Calculated properties

Compound & Symmetry & System & Functional & Result & experiment \\
\hline
Ni3Nb & Pmmn & ε_biax = -1.6% in the (010) plane & PBEsol & average DOS within approximately ±0.2 eV of the Fermi level 0.660 states/eV per atom; E_strained − E_unstrained 8.364 meV/atom; half-trace of the in-plane stress tensor (compression negative) -7.109 GPa & - \\
Zn2AuAgZr2 & P-6m2 & pressure: 5 GPa & HSE06 & average DOS within approximately ±0.2 eV of the Fermi level 0.517 states/eV per atom & - \\
hcp Ni & - & under +1.5% shear between [1-100] and [11-20] & r²SCAN+SOC & average DOS within approximately ±0.2 eV of the Fermi level 1.506 states/eV per atom; maximum spin magnetic moment on a single atom 0.695 μ_B; maximum magnitude of the site-projected orbital moment 0.049 μ_B & unstrained Ni (Fm-3m): ordered moment 0.6 μB (for Ni, reduced to saturation at 0 K) \\
Cu5Sn & F-43m & - & LDA & average DOS within approximately ±0.2 eV of the Fermi level 0.391 states/eV per atom & - \\